| Formula | Space group | Case | Theory | Result | lab value |
|---|---|---|---|---|---|
| YLaAl2O6 | P-3m1 | - | GGA-PBEsol | average electron effective mass 0.40 m0 | - |
| Cu$_{4}$NiGd$_{2}$B$_{4}$ | C2/m | - | PBE+U | average volume per atom 13 Å³ per atom | - |
| Ta3Nb3Br16 | Cm | -0.5% biaxial strain in the (001) plane | PBE+D3(BJ) | cell length a 12.14 Å; lattice parameter b 7.009 Å; unit-cell edge length c 13.54 Å; density 6.342 g/cm^3; average nearest-neighbor distance 2.613 Å; minimum first-shell coordination distance d$_{min}$ of Nb 2.566 Å | - |
| CuAu-ordered Ga$_{2}$PAs | P-4m2 | (001) biaxial strain, ε = +0.5% | GW (G0W0@PBE) | calculated E$_{gap}$ 1.2 eV | unstrained GaP0.5As0.5 (alloy, F-43m): band gap = 2.05 eV |
| ScIn$_{3}$Cu$_{4}$O$_{8}$ | P2/m | - | HSE06 | calculated E$_{gap}$ 2.0 eV | - |
| AlGaP$_{2}$ | P-4m2 | - | GGA-PBE | bulk elastic modulus 79 GPa | - |
| GaInBi$_{2}$O$_{6}$ | P-6m2 | - | GGA-PBEsol | formation energy -1.4 eV atom⁻¹ | - |
| VMo$_{3}$Te$_{8}$ | P-6m2 | - | rev-vdW-DF2 | cell length a 3.546 Å; unit-cell edge length c 27.83 Å; density 7.450 g/cm^3; average nearest-neighbor distance 2.723 Å; minimum first-shell coordination distance d$_{min}$ of Mo 2.732 Å; maximum distance from Mo to its first-shell neighbors 2.734 Å | - |
| CrWO$_{4}$ | Cmmm | - | PBE+U | formation energy -2.3 eV atom⁻¹ | - |
| CSi$_{2}$ | P-3m1 | +1.5% [11-20] uniaxial strain | Tersoff (force field) | average volume per atom 13 Å³ per atom | - |
| In6PAs4Sb | Pm | +2% biaxial strain in the (001) plane | PET-OMAD-S+D3(BJ) (machine-learned potential) | strain energy 7.522 meV per atom; average in-plane normal stress (+ tensile, − compressive) 2.104 GPa | - |
| NaMnAs | P4/nmm | +2.4% biaxial strain in the (110) plane | GGA-PBEsol | average volume per atom 20 Å³ per atom | unstrained NaMnAs (P4/nmm): volume = 20.87 Å³/atom (diffraction) |
| HfZrO$_{4}$ (HZO) | P4/mmm | - | WC | calculated E$_{g}$^dir 3.274 eV | - |
| NbO2 | C2/m | +2.4% biaxial strain in the (100) plane | r²SCAN | strain perpendicular to the (100) plane -2.412 % | - |
| Mg$_{2}$Ca$_{2}$OF$_{6}$ | Pmmn | (001) biaxial strain, ε = -2% | HSE06@PBE | calculated E$_{gap}$ 6.6 eV | - |
| InLi | R-3m | - | PBE+D3 | average volume per atom 21 Å³ per atom | InLi (Fd-3m): volume = 19.53 Å³/atom (diffraction) |